Sr2ZrTiO6 (C2/m), -1.6% biaxial strain in the (001) plane by rMS-RPBEl → V/N 13.0 Å³/atom
ordered Sn0.375Si0.625 (R3m, #160), at 8 GPa by MS1 → V/N 23.2 Å³/atom
AlFeLa2O6 (I4/m, #87) by DFT-PBEsol (remark: not the ground state) → V/N 11.4 Å³/atom
ordered Mo0.75W0.25N (P-6m2, #187), +1.6% uniaxial strain along [11-20] by DFT-PBEsol → V/N 10.0 Å³/atom
Ge6SiC (P3m1), +1.5% biaxial strain in the (0001) plane by DFT-PBEsol → V/N 20.1 Å³/atom
3R-CuLaO2, +1.2% biaxial strain in the (0001) plane by DFT (r2SCAN) → V/N 18.4 Å³/atom; vs measured: unstrained CuLaO2 (R-3m): volume = 18.10 Å³/atom (diffraction)
SrCaO2 (R-3m), -1.5% biaxial strain in the (11-20) plane by DFT-PBEsol → V/N 14.9 Å³/atom
ScBS3 (C2/m, #12) by DFT-PBEsol → V/N 15.9 Å³/atom
BaMg2Cu2 (I4/mmm) by DFT (LDA) → V/N 21.8 Å³/atom
Ga2AlNAs2 (Imm2, #44) by DFT (LDA) → V/N 17.7 Å³/atom
SrCaAl4O8 (Pm) by SevenNet-0 (machine-learned potential) → V/N 11.1 Å³/atom
CaKAs (P4/nmm, #129) by DFT-PBEsol → V/N 32.5 Å³/atom
V2NbTiN4 (P3m1, #156) by hybrid DFT (HSE06) → V/N 10.7 Å³/atom
RuWTi4 (P4/mmm, #123) by MACE-MPA-0 (machine-learned potential) → V/N 15.8 Å³/atom
SiC (P3m1, #156), -3% uniaxial strain along [11-20] by Vashishta (force field) → V/N 10.1 Å³/atom; vs measured: unstrained SiC (27-layer polytype, R3m): volume = 10.34 Å³/atom (diffraction)
PdLu (Cmcm, #63) by AM05 → V/N 20.4 Å³/atom; vs measured: PdLu (Pm-3m): volume = 20.04 Å³/atom (diffraction)
GaZnTi2 (I4/mmm, #139) by DFT-PBEsol → V/N 14.9 Å³/atom
Pd2LaAs2 (I4/mmm, #139) by MACE-MPA-0 (machine-learned potential) → V/N 19.7 Å³/atom
Sn2PdAg5 (I4/mmm, #139) by DFT (LDA) → V/N 17.0 Å³/atom
NiZnSi (Pmmm) by DFT (r2SCAN) → V/N 13.8 Å³/atom
Ba2ZnAl (P4/mmm) by PET-OMat-S (machine-learned potential) → V/N 35.5 Å³/atom
In3Sc2YS6 (C2/m, #12) by DFT-PBEsol → V/N 22.5 Å³/atom
Al2SrC2 (P-3m1, #164), -1% biaxial strain in the (0001) plane by PET-OMat-S (machine-learned potential) → V/N 14.1 Å³/atom
V2S3 (R-3c, #167) by hybrid DFT (HSE06) → V/N 15.0 Å³/atom
CdVBr4 (C2/m, #12) by DFT (LDA) → V/N 25.6 Å³/atom
ordered Na1.5Li0.5Te (P-4m2, #115) by MACE-MPA-0 (machine-learned potential) → V/N 30.3 Å³/atom
AuCu2AsSe4 (I-42m, #121) by MACE-MPA-0 (machine-learned potential) → V/N 23.5 Å³/atom
ErCsS2 (R-3m, #166), +1.2% biaxial strain in the (0001) plane by PET-OMat-S (machine-learned potential) → V/N 29.4 Å³/atom
Na2CsAs (Fm-3m, #225) by DFT-PBEsol → V/N 28.1 Å³/atom
SrBa3Ge2Se8 (Pm, #6) by DFT (LDA) → V/N 28.4 Å³/atom
KNaZn2Sb2 (P-3m1) by DFT-PBEsol → V/N 27.3 Å³/atom
N (Immm), at 3 GPa by r²SCAN+D3(BJ) → V/N 14.8 Å³/atom